Calculations on K₂Mg₂SbP in No. 99 (1:1 superlattice) with PBEsol (remark: doubtful) yield a mean electronic relative permittivity of 7.077, a mean lattice thermal conductivity at 300 K of 2.421 W/(m K), a lattice thermal conductivity across the c axis at 300 K of 3.035 W/(m K), a lattice thermal conductivity along the c axis at 300 K of 1.193 W/(m K), a mean lattice thermal conductivity at 300 K with a single isotope of each element of 2.449 W/(m K) and a long-wavelength refractive index (mean over directions) of 2.660.
Calculations on the francium thallium niobium sulfide FrTl₂NbS₄ in No. 121 (ε = +1.6% along [110], all other strain components zero) with r2SCAN+D3(BJ)-ATM yield a mean electronic relative permittivity of 4.967 and a long-wavelength refractive index (mean over directions) of 2.229.
With LDA, we obtain for CsNO3 in Pmmn a mean electronic relative permittivity of 2.523 and a long-wavelength refractive index (mean over directions) of 1.588. In experiments on CsNO3 (hexagonal, P31), the refractive index is 1.55.
Calculations on hexagonal zinc selenide with EV93 yield a mean electronic relative permittivity of 6.227 and a long-wavelength refractive index (mean over directions) of 2.495. Measurements on ZnSe (F-43m) find an electronic permittivity of 5.9. Measurements on ZnSe (zincblende, F-43m) find a refractive index of 2.66 (wavelength within 546-633 nm).
Calculations on the barium yttrium oxide Ba₃Y₄O₉ in No. 146 with GAM yield a mean electronic relative permittivity of 4.082, a long-wavelength refractive index (mean over directions) of 2.020 and a birefringence (extraordinary less ordinary index) of 0.020.
Calculations on the francium cadmium hydride Fr₂CdH₄ in No. 139 with PBEsol yield a mean electronic relative permittivity of 5.274, a long-wavelength refractive index (mean over directions) of 2.296 and a birefringence (extraordinary less ordinary index) of -0.239.
With PBEsol, we obtain for Ba2BeN2 in I4/mmm (+1.5% uniaxial strain along [100]) (remark: doubtful) a mean electronic relative permittivity of 6.729 and a long-wavelength refractive index (mean over directions) of 2.594.
With PBEsol, we obtain for LiAg₂NbSe₃S in No. 8 a mean electronic relative permittivity of 4.982 and a long-wavelength refractive index (mean over directions) of 2.232.
With r2SCAN+D3(BJ)-ATM, we obtain for the potassium palladium platinum sulfide K₄PdPtS₄ in No. 8 a mean electronic relative permittivity of 4.955 and a long-wavelength refractive index (mean over directions) of 2.226.
Calculations on Sr₃SeTe₂ in No. 12 with PBEsol yield a mean electronic relative permittivity of 6.000 and a long-wavelength refractive index (mean over directions) of 2.450.
With PBEsol, we obtain for Cs2CdMgI2Br4 in I4/mmm (remark: doubtful) a mean electronic relative permittivity of 4.149 and a long-wavelength refractive index (mean over directions) of 2.037.
Calculations on the magnesium lead sulfide MgPb₃S₄ in No. 156 with EV93 yield a mean electronic relative permittivity of 5.654 and a long-wavelength refractive index (mean over directions) of 2.378.
With PBEsol, we obtain for SiGe in No. 186 (remark: doubtful) a mean electronic relative permittivity of 14.89 and a long-wavelength refractive index (mean over directions) of 3.859.
With PBEsol, we obtain for HgP2 in Pna21 a mean electronic relative permittivity of 13.23 and a long-wavelength refractive index (mean over directions) of 3.637.
With r2SCAN, we obtain for Mg₂AsN₃ in No. 36 a mean electronic relative permittivity of 4.403 and a long-wavelength refractive index (mean over directions) of 2.098.
Calculations on Mg3Nb2O8 in C2/m with r2SCAN+D3(BJ)-ATM yield a mean electronic relative permittivity of 3.457 and a long-wavelength refractive index (mean over directions) of 1.859.
With r2SCAN+D3(BJ)-ATM, we obtain for Al5C3N in P63mc (-1% uniaxial strain along [11-20]) a mean electronic relative permittivity of 6.457 and a long-wavelength refractive index (mean over directions) of 2.541.
With PBEsol, we obtain for monoclinic indium germanate a mean electronic relative permittivity of 3.995 and a long-wavelength refractive index (mean over directions) of 1.999.
With PBEsol, we obtain for Mg₃O₂Se in No. 9 a mean electronic relative permittivity of 4.399 and a long-wavelength refractive index (mean over directions) of 2.097.
With r2SCAN+D4, we obtain for BeAg₂SiSe₄ in No. 82 a mean electronic relative permittivity of 6.875 and a long-wavelength refractive index (mean over directions) of 2.622.
Calculations on the magnesium zinc oxide Mg₂ZnO₃ in No. 9 with r2SCAN+D4 yield a mean electronic relative permittivity of 3.214 and a long-wavelength refractive index (mean over directions) of 1.793.
Calculations on the potassium silver platinum fluoride KAgPtF₆ in No. 149 with r2SCAN yield a mean electronic relative permittivity of 2.346, a long-wavelength refractive index (mean over directions) of 1.532 and a birefringence (extraordinary less ordinary index) of -0.137.
With PBEsol, we obtain for RbKZn2P2 in P-3m1 (remark: doubtful) a mean electronic relative permittivity of 8.040 and a long-wavelength refractive index (mean over directions) of 2.836.
With r2SCAN, we obtain for the copper zinc zirconium selenide Cu₂ZnZrSe₄ in No. 121 (shear strain of +4.5% between the [001] and [100] directions) (remark: doubtful) a mean electronic relative permittivity of 9.002 and a long-wavelength refractive index (mean over directions) of 3.000.